First-principles data

1. Lu2BeO4 [Pnma]: r²SCAN calculated density 8.14 g/cm^3, energy above the convex hull of competing phases 42 meV atom⁻¹, cohesive energy per atom 6.97 eV/atom
2. Ca2Sn3O8 [C2/m]: HSE phonon thermal conductivity in the direction of highest conductivity at room temperature from HSE06 Boltzmann transport calculations 16.40 W/mK
3. rhombohedral KNbO3 [R3m]: r²SCAN (remark: without LO-TO splitting) highest Γ-point phonon frequency 591 cm^-1 [measured: highest zone-centre phonon = 600 cm⁻¹ (A1(TO) frequency)]
4. NiV2O6 [C2/m], gap: G0W0, wavelength: 193, period: 100, width: 30, height: 150: r²SCAN+U with the gap of VASP's G₀W₀@r²SCAN, with independent particles real part of the film's complex refractive index at 193 nm 2.24, extinction coefficient κ of the film at a wavelength of 193 nm 1.26
5. Be2Al2CSe2S [Pmm2], temperature: 300: r²SCAN largest eigenvalue of κ_lat (r2SCAN, phonon BTE, T = 300 K) 62.15 W/mK, κ_L (avg., isotopically pure, 300 K, r2SCAN-BTE) 61.32 W/mK, proportion of heat-carrying phonon scattering due to four-phonon interactions in an r2SCAN BTE calculation at room temperature 4.3 %, MFP below which phonons contribute 50% of κ_lat at room temperature (r²SCAN, BTE) 124.4 nm, r2SCAN phonon thermal conductivity in the a direction at room temperature from Boltzmann transport theory 62.15 W/mK, r2SCAN lattice thermal conductivity κ_L in the b direction at room temperature from the phonon Boltzmann equation 59.20 W/mK
6. Mo2C8O2NCl4 [P2/m]: r²SCAN+rVV10 calculated density 3.31 g/cm^3, energy above the convex hull of competing phases 65 meV atom⁻¹, cohesive energy per atom 5.93 eV/atom, DOS(E_F) 0.23 per eV per atom
7. Be2CrTe3 [P2/m]: r²SCAN total magnetic moment per atom 0.00 μB per atom
8. Ba2CuWO6 [C2/m], temperature: 300: HSE HSE06-BTE ratio of four-phonon to total scattering for heat-conducting modes at room temperature 12.2 %, MFP below which phonons contribute 50% of κ_lat at room temperature (HSE06, BTE) 8.2 nm
9. V3Os5CuGe [R3m]: r²SCAN bulk modulus K 300 GPa
10. Ta2ZnGa5 [P-4m2], spin-orbit: if heavy: the bands' velocities (r²SCAN, with PBEsol's spin-orbit correction) ħω_p (r2SCAN, incl. any SOC correction) 3.40 eV
11. Ti3TaN4 [Pm-3m]: G₀W₀@r²SCAN G0W0 electron lifetime at 2 eV 3.2 fs, electron λ_inel (2 eV, G₀W₀) 0.8 nm, electron λ_inel (5 eV, G₀W₀) 0.4 nm, quasihole lifetime at 2 eV from one-shot GW 5.3 fs, hole λ_inel (2 eV, G₀W₀) 4.6 nm
12. BaY2ZrTe6 [P-31m]: r²SCAN calculated density 4.72 g/cm^3, energy above the convex hull of competing phases 43 meV atom⁻¹, cohesive energy per atom 4.53 eV/atom
13. CdS [R3m]: HSE calculated energy band gap 2.14 eV [measured: CdS (P63mc): band gap = 2.58 eV (at 1.3 K)]
14. Cu3ScSe3 [R-3]: HSE calculated minimum direct band gap 1.83 eV
15. Ba3TiO5 [P4/ncc]: r²SCAN+U bulk modulus K 56 GPa
16. Ca2Mg2Cu6Zn9 [R-3m], (12-32) surface: r²SCAN surface energy γ 1.15 J/m^2